Calculated properties

Within r²SCAN, Sc3CoC4 (Immm) is found to have an enthalpy of formation of -0.53 eV/atom. Bᵢ in Zr₃PbO (#63) was studied in r²SCAN (remark: with one O atom pushed out of its site, with the framework broken), where its B–host binding energy for a single guest atom equals 1.50 eV. Neutral V_O in Mg₃MnO₄ (#12) (O-rich) was studied in r²SCAN+U, where its formation energy equals 6.61 eV. The (101̄2) surface plane of Hf₄SnN₃ (#194) was studied in r²SCAN, where its vacuum work function equals 3.32 eV. Within the study of adsorption in BEEF-vdW (on RPBE's structures), the (101̄0) surface plane of CuIr₂O₆ (#150) is found to have a BEEF-vdW ensemble standard deviation of the OH adsorption energy of 0.18 eV, a BEEF-vdW ensemble standard deviation of the OOH adsorption energy of 0.33 eV and a BEEF-vdW error estimate for the adsorption energy of OH relative to that of OOH of 0.17 eV. Within HSE06, as a correction to r²SCAN+rVV10, the (11-20) surface of Mn3WO6 (R-3) (remark: about 0.8 eV less on a face of like energy) is found to have a HSE06 ionization potential of 5.64 eV and an EA (HSE06, most stable surface) of 2.95 eV. Within the study of a defect (r²SCAN+rVV10, against HSE06's band edges), Sb on Te's site in CuHgInTe3 (C2221) is found to have a defect formation energy E_f (E_F at midgap, most favorable chemical potentials) of 0.58 eV. Within r²SCAN+rVV10, CaAl2O4 (Fd-3m) is found to have a volume of 10.7 Å³/atom. As measured, CaAl2O4 (P21/c) has a volume of 12.73 Å³/atom (diffraction). Within r²SCAN+rVV10, Cu2BeGeS4 (I-4) is found to have a modulus of rigidity (G) of 45 GPa and an elastic modulus (E) of 117 GPa. Within r²SCAN, alpha-dysprosium(III) sulfide is found to have a bulk elastic modulus of 87 GPa. ordered Cd₀.₅Zn₀.₅Te₀.₂₅Se₀.₇₅ (#5) was studied in DD-RSH-CAM with spin-orbit coupling, where its calculated E_gap equals 2.10 eV. Within r²SCAN, the (100) surface of V9Te8 (P1) (remark: may be polar) is found to have a γ_surf of 0.29 J m⁻². Within r²SCAN, CsZn₄P₃ (#123) is found to have an electronic part of the relative permittivity at the r²SCAN level of 8.58. Within r²SCAN, Li₂GeS₃ (lithium metathiogermanate) (#169) is found to have a total magnetic moment per atom of 0.00 Bohr magnetons per atom. Within r²SCAN, Mo₂Ir₂PtB₅ (#38) is found to have an enthalpy of formation of -0.18 eV/atom. Nb₄₈Si₁₆C (#3) (no spin) was studied in r²SCAN, where its enthalpy of formation equals -0.45 eV/atom.